[r²SCAN] Mo1 Nb2 Re1 S7 Se1, freestanding sheet: electronic density of states near the Fermi level (within about 0.2 eV) = 0.266 states/eV per atom
[r²SCAN] C4 Nb3 Ta3 Ti2 (P3m1, no. 156), under uniaxial strain of -1.5% in the [0001] direction, other dimensions fixed: electronic density of states near the Fermi level (within about 0.4 eV) = 0.502 states/eV per atom, strain energy per atom = 4.343 meV/atom, uniaxial stress σ (positive in tension) = -6.940 GPa
[GGA-PBE] Ag1 K5 S3 (P-62m, no. 189), ε_biax = +1% in the (0001) plane: electron effective mass = 0.31 m0
[MACE-MPA-0 (machine-learned potential)] As1 Cu3 S4 (P-43m, no. 215): V/N = 22.6 Å³/atom [measured: As1 Cu3 S4 (Pmn21): volume 18.27 Å³/atom (diffraction)]
[PET-MAD-S 1.6 (machine-learned potential)] Ge1 Sb2 Se2 Te2, freestanding sheet, uniaxially strained by +2.25% along a shortest lattice vector, transverse dimensions unchanged: strain energy per atom = 2.337 meV/atom, uniaxial stress as force per unit width (positive for tension) = 1.543 N/m
[r²SCAN] Ge2 Pb1 Ta1 (Pmm2, no. 25): avg. Fermi velocity vF = 4.041 10⁵ m/s
[GGA-PBEsol] 4H-metallic silver, P63/mmc before relaxation: V/N = 16.7 Å³/atom [measured: volume 18.04 Å³/atom (diffraction)]
[HSEsol] ordered In0.5Ga0.5Te, freestanding sheet: calculated direct band gap = 1.843 eV
[GGA-PBEsol] NbGe2Sb (R3m): electronic density of states near the Fermi level (within about 0.2 eV) = 0.570 states/eV per atom, avg. Fermi velocity vF = 3.604 10⁵ m/s
[PBE+D3(BJ)] 4H-SnS2 (P63mc): ΔEf = -0.53 eV atom⁻¹ [measured: SnS2 (CdI2 type, P-3m1): formation enthalpy -148 kJ/mol]
[GGA-PBE] TaVS5 (Pm), at 6 GPa: V/N = 19.1 Å³/atom
[PET-MAD-S 1.6 (machine-learned potential)] ordered Ba0.5Sr0.5O (R-3m, no. 166) (remark: without LO-TO splitting): highest Γ-point phonon frequency = 417 1/cm